Simulation summary

## FeCo4Pt5 (space group Pmmm)
DFT (r2SCAN) results
net magnetic moment μ: 1.34 μB per atom

## Mn2Hf2ZrS8 (space group C2)
PET-OMat-S (machine-learned potential) results
E_form: -1.24 eV per atom

## Ag4Cu3Al (space group R3m)
SevenNet-0 (machine-learned potential) results
arithmetic mean of the Voigt and Reuss shear moduli: 20.73 GPa
isotropic Young's modulus in the Voigt–Reuss–Hill (VRH) scheme: 58.10 GPa
C11: 133.1 GPa
C12: 90.06 GPa
C13: 74.68 GPa
C33: 138.2 GPa

## BeCd3S2Te2 (space group R3m)
SevenNet-l3i5 (machine-learned potential) results
bulk modulus K: 46 GPa

## Sr2In2Bi2As (space group C2/m), neutral arsenic-site vacancy, vs. pure elements, 28 atoms/cell
PET-MAD-S 1.6 (machine-learned potential) results
E_form: 1.88 eV

## thenardite-type Cd2SiO4(001) surface, slab thickness = 14.8 Å
LDA (VWN) results
remark: doubtful: it includes the strain energy of another functional's geometry
surface energy: 1.06 J m⁻²

## thortveitite-type Sc2Ge2O7
hybrid DFT (HSE06) results
calculated width of the largest electronic gap close to EF: 6.373 eV
calculated gap between the highest occupied and lowest unoccupied levels: 6.373 eV

## LaNiP (space group P63/mmc), oxygen incorporated on the phosphorus sublattice, sublattice concentration 1/12
DFT (r2SCAN) results
average DOS within approximately ±0.4 eV of the Fermi level: 0.473 states/eV per atom

## NiAu4Cu5(101) surface (space group P4/mmm), slab thickness = 11.0 Å
r²SCAN+rVV10 results
work function Φ: 4.89 eV

## Fe2Co (space group I4/mmm), manganese incorporated on the cobalt sublattice, sublattice concentration 1/9
DFT (r2SCAN) results
substitutional energy: 1.04 eV

## CaMgTe2Mo2O12 (space group P-4)
rev-vdW-DF2 results
E_form: -2.12 eV per atom

## FrLiHgSe2 (space group I-4m2)
DFT-PBEsol results
Debye temperature derived from elastic moduli: 159.7 K

## PaCl4 (space group I41/amd), (110) surface, 11.7 Å film
HISS results
EA: 4.81 eV

## RuCoAl2 (space group P4mm), Fe substituting for Co (site 3 of 3), 1 in 12
r²SCAN+rVV10 results
substitutional energy: 0.83 eV

## TaNiB (space group Cmcm), (001) surface, 9.1 Å film
DFT (r2SCAN) results
remark: doubtful
average DOS within approximately ±0.2 eV of the Fermi level: 0.597 states/eV per atom

## Ru4CoAu4 (space group I4/mmm)
MACE-MPA-0 (machine-learned potential) results
bulk modulus K: 177 GPa

## In3AlP3As (space group Pmm2), neutral arsenic-site vacancy, 32-site supercell
AK13 results
net spin magnetisation per cell: 0.999 Bohr magnetons
largest atomic spin magnetic moment: 0.123 Bohr magnetons

## ordered InP0.75Sb0.25 (space group Amm2), arsenic incorporated on the antimony sublattice, sublattice concentration 1/4
r²SCAN+rVV10 results
remark: doubtful: it includes the strain energy of another functional's geometry
substitutional energy: -0.55 eV

## ordered Mg0.125Zn0.875O (space group R3m), nickel incorporated on the zinc sublattice (site 4 of 7), sublattice concentration 1/21
EV93 results
net spin magnetisation per cell: 2.01 Bohr magnetons
largest atomic spin magnetic moment: 1.588 Bohr magnetons

## Sr3In2As4 (space group C2/m), neutral strontium-site vacancy (5-fold site), 27-site supercell
DFT-PBEsol results
remark: doubtful
net spin magnetisation per cell: 0.203 Bohr magnetons
largest atomic spin magnetic moment: 0.037 Bohr magnetons

## Ti2RuRh (space group Fm-3m), neutral ruthenium-site vacancy, 32-site supercell
r²SCAN+rVV10 results
average DOS within approximately ±0.4 eV of the Fermi level: 0.846 states/eV per atom

## rocksalt CdO(001) surface, slab thickness = 16.5 Å
DFT-PBEsol results
remark: doubtful
work function Φ: 4.96 eV

## Ba2CuGa3Al4 (space group C222)
r²SCAN+SOC results
average DOS within approximately ±0.4 eV of the Fermi level: 0.337 states/eV per atom

## CsIBrF (space group I4/mmm)
DFT-PBEsol results
bulk modulus K: 17 GPa

## CuSn2GaO4 (space group C2/m)
DFT (LDA) results
calculated width of the largest electronic gap close to EF: 0.994 eV
calculated gap between the highest occupied and lowest unoccupied levels: 0.994 eV

## rock-salt CaO (space group Fm-3m), Ge substituting for O, 1 in 27
DFT (r2SCAN) results
substitutional energy: 10.74 eV

## melilite-type Sr2CuSi2O7, lanthanum incorporated on the strontium sublattice, sublattice concentration 1/8
DFT-PBEsol results
calculated width of the largest electronic gap close to EF: 2.028 eV
calculated gap between the highest occupied and lowest unoccupied levels: 0.000 eV

## RaPbTeO6(11-20) surface (space group P312), slab thickness = 5.5 Å
hybrid DFT (HSE06) results
calculated direct band gap: 3.355 eV

## La2O3 (space group Pnma)
DFT-PBEsol results
mean atomic volume: 15.4 A^3/atom
expt.: La2O3 (Ia-3): volume = 18.62 Å³/atom (diffraction)

## MgY2Rh3 (space group P-3m1), iridium incorporated on the rhodium sublattice (next to 4 Mg and 4 Y), sublattice concentration 1/18
MACE-MPA-0 (machine-learned potential) results
substitutional energy: 0.32 eV

## Pd3Cu13 (space group Amm2), neutral antisite copper on the palladium sublattice (next to 11 Cu and 1 Pd), Pd-rich case, periodic cell with 32 atoms
DFT-PBEsol results
E_form: 0.43 eV

## TiGeO4(001) surface (space group P21/c), slab thickness = 4.9 Å
AM05 results
EA: 4.45 eV